Calculated properties

[HSE06@PBE] ditantalum pentoxide(0 1 0) [Cmmm], slab thickness = 19.7 Å: calculated smallest direct gap = 3.863 eV [observed: bulk Ta2O5 (Amm2): band gap 4.0 eV (powder, diffuse reflectance)]
[PBE0@PBE] barium zirconium oxide(1 0 0) [I4/mcm], slab thickness = 9.0 Å: calculated smallest direct gap = 6.122 eV [observed: bulk BaZrO3 (cubic perovskite, Pm-3m): smallest direct gap 5.3 eV (Gamma-Gamma)]
[HSE06@PBE] ordered Mg0.5Zn0.5O(1 1 0) [P4/mmm], slab thickness = 4.2 Å: calculated smallest direct gap = 4.190 eV [observed: Mg0.5Zn0.5O (alloy, P63mc): band gap 4.5 eV (film)]
[DFT-PBEsol] ordered PbS0.5Se0.5 [P4/nmm]: calculated smallest direct gap = 0.153 eV [observed: PbS0.5Se0.5 (alloy, Fm-3m): band gap 0.33 eV (300 K)]